formula  symmetry  case  theory  remark  result  observed
AgPt  Pm3̄m, #221  -  AM05  -  density of states N(E) averaged over approximately E_F ± 0.2 eV 1.192 states/eV per atom; average Fermi velocity 3.211 10⁵ m/s  -
CaAg3Ge  P4mm  -  vdW-DF3-opt1  -  density of states N(E) averaged over approximately E_F ± 0.2 eV 0.464 states/eV per atom  -
Al₃NbTi₂  Cmmm, #65  -  PBEsol  doubtful: the average over energy may be far from the value at the Fermi level itself, and can even change the other way  density of states N(E) averaged over approximately E_F ± 0.2 eV 0.695 states/eV per atom  -
face-centered cubic Ru  -  -  HSE06  -  density of states N(E) averaged over approximately E_F ± 0.2 eV 0.774 states/eV per atom; average Fermi velocity 9.418 10⁵ m/s  -
La2CuSi  Pmmm  on the lattice of La2AgSi  r²SCAN  -  density of states N(E) averaged over approximately E_F ± 0.2 eV 0.698 states/eV per atom; average Fermi velocity 3.499 10⁵ m/s; Drude plasma energy ħω_p averaged over directions 3.485 eV; ρ × λ (directional average) 21.35 10⁻¹⁶ Ω m²  -
AuIrHf₄  P4/mmm, #123  uniaxial strain ε = +1% along [001]  r²SCAN  -  density of states N(E) averaged over approximately E_F ± 0.2 eV 0.471 states/eV per atom; E(ε) − E(0) 0.697 meV atom⁻¹; stress along the uniaxial loading direction (positive for tension) 1.040 GPa  -
rutile-type WO₂  -  biaxial ε_∥ = +0.5%, (100) plane  TM  -  density of states N(E) averaged over approximately E_F ± 0.2 eV 0.259 states/eV per atom; E(ε) − E(0) 0.530 meV atom⁻¹; mean biaxial stress (tension positive) 1.736 GPa  -
AlZn₂Mn₃  Cmmm, #65  -  LDA  -  density of states N(E) averaged over approximately E_F ± 0.2 eV 0.704 states/eV per atom; spin polarization ratio near the Fermi energy -33.94 %; largest on-site spin moment 2.685 μ_B  -
ordered AlP₀.₅As₀.₅  R3̄m, #166  biaxial ε_∥ = +2.4%, (0001) plane  HSE06  -  density of states N(E) averaged over approximately E_F ± 0.2 eV 0.261 states/eV per atom; E(ε) − E(0) 11.16 meV atom⁻¹; mean biaxial stress (tension positive) 4.004 GPa  -
ScY₃Mg₂  P4/mmm, #123  -  LDA  -  density of states N(E) averaged over approximately E_F ± 0.2 eV 1.366 states/eV per atom  -
Ni₂Pt₂V  C2/m, #12  -  PBEsol  -  density of states N(E) averaged over approximately E_F ± 0.2 eV 1.336 states/eV per atom  -
PtMg  P4/mmm, #123  -  r2SCAN-L  -  density of states N(E) averaged over approximately E_F ± 0.2 eV 0.221 states/eV per atom  -
Ga₂CdTe₄  R3̄m, #166  fixed MgGa₂Te₄ cell  TM  -  density of states N(E) averaged over approximately E_F ± 0.2 eV 0.136 states/eV per atom  -
cubic CaFeO3  Pm-3m  on the lattice of SrFeO3  PBEsol+SOC  -  density of states N(E) averaged over approximately E_F ± 0.2 eV 0.230 states/eV per atom; largest on-site spin moment 2.863 μ_B; largest magnitude of the atomic orbital moment μ_L 0.024 μ_B  CaFeO3 (Pnma): ordered moment = 3.5 μB (for Fe, the larger of two Fe moments, in a spiral model, at 15 K, by neutron diffraction, on a powder)
ordered SbP₀.₅As₁.₅Al  R3m, #160  -  PBEsol  -  density of states N(E) averaged over approximately E_F ± 0.2 eV 0.302 states/eV per atom  -
AlIr₂Mo  P4/mmm, #123  -  SCAN  -  density of states N(E) averaged over approximately E_F ± 0.2 eV 0.244 states/eV per atom; average Fermi velocity 8.184 10⁵ m/s  -
CoMn₃  P6₃/mmc, #194  -  r²SCAN  doubtful: a missing or small moment may come from starting with too little spin, or none  density of states N(E) averaged over approximately E_F ± 0.2 eV 1.114 states/eV per atom  -
CrAs₂  C2/m, #12  uniaxial strain ε = +1.5% along [001]  r²SCAN  -  density of states N(E) averaged over approximately E_F ± 0.2 eV 0.331 states/eV per atom; E(ε) − E(0) 2.173 meV atom⁻¹; stress along the uniaxial loading direction (positive for tension) 3.304 GPa  -
Ga₂InAsSb₂  P3m1, #156  -  HSE06  -  density of states N(E) averaged over approximately E_F ± 0.2 eV 0.040 states/eV per atom  -
Au₃Ta  P6₃/mmc, #194  fixed TaRh₃ cell  M11-L  doubtful: the average over energy may be far from the value at the Fermi level itself, and can even change the other way  density of states N(E) averaged over approximately E_F ± 0.2 eV 0.718 states/eV per atom  -
SnInAuCu₃  P3m1, #156  -  LDA  -  density of states N(E) averaged over approximately E_F ± 0.2 eV 0.336 states/eV per atom  -
MgTa2Zr  P4mm  on the lattice of MgHf2Zr  WC  -  density of states N(E) averaged over approximately E_F ± 0.2 eV 1.354 states/eV per atom; average Fermi velocity 2.114 10⁵ m/s  -
CuYC₂  Amm2, #38  -  SCAN+rVV10  -  density of states N(E) averaged over approximately E_F ± 0.2 eV 0.204 states/eV per atom; average Fermi velocity 5.602 10⁵ m/s  -
SmTlSe2  R-3m  -  PBEsol  -  density of states N(E) averaged over approximately E_F ± 0.2 eV 2.371 states/eV per atom; average Fermi velocity 0.659 10⁵ m/s; spin polarization ratio near the Fermi energy 94.59 %; largest on-site spin moment 5.340 μ_B  -
BaTeSe₂  P4mm, #99  biaxial ε_∥ = -2%, (001) plane  LAK  doubtful: the k-points may have missed a band edge, or a crossing of bands  density of states N(E) averaged over approximately E_F ± 0.2 eV 0.006 states/eV per atom  -
L21 GaMnCo₂  -  +1.6% [110] uniaxial strain, lateral dimensions fixed  PBEsol  -  density of states N(E) averaged over approximately E_F ± 0.2 eV 0.579 states/eV per atom; average Fermi velocity 1.883 10⁵ m/s; spin polarization ratio near the Fermi energy 72.51 %; largest on-site spin moment 2.668 μ_B; E(ε) − E(0) 3.429 meV atom⁻¹; stress along the uniaxial loading direction (positive for tension) 5.959 GPa  unstrained GaMnCo2 (L21, Fm-3m): ordered moment = 3 μB (for Mn)
Au₃RhHf₂  P4mm, #99  uniaxial strain ε = -0.5% along [110]  HSE06  -  density of states N(E) averaged over approximately E_F ± 0.2 eV 0.348 states/eV per atom; E(ε) − E(0) 0.368 meV atom⁻¹; stress along the uniaxial loading direction (positive for tension) -1.344 GPa  -
VScB₄  Immm, #71  -  LDA  -  density of states N(E) averaged over approximately E_F ± 0.2 eV 0.188 states/eV per atom  -
GaZn₂AgBa  Imm2, #44  P = 3 GPa  LDA  -  density of states N(E) averaged over approximately E_F ± 0.2 eV 0.482 states/eV per atom  -
HfGaAl2  P4/mmm  -  PBEsol  -  density of states N(E) averaged over approximately E_F ± 0.2 eV 0.446 states/eV per atom; arithmetic mean of the Voigt and Reuss shear moduli 55.84 GPa; E_VRH 142.8 GPa; C11 176.0 GPa; C12 85.06 GPa; C13 73.64 GPa  -
Ti₃Ge₄Si₂  C222, #21  -  vdW-DF3-opt1  -  density of states N(E) averaged over approximately E_F ± 0.2 eV 0.455 states/eV per atom  -
fluorite-type In₂Au  -  -  HSE06  -  density of states N(E) averaged over approximately E_F ± 0.2 eV 0.305 states/eV per atom; average Fermi velocity 13.85 10⁵ m/s  -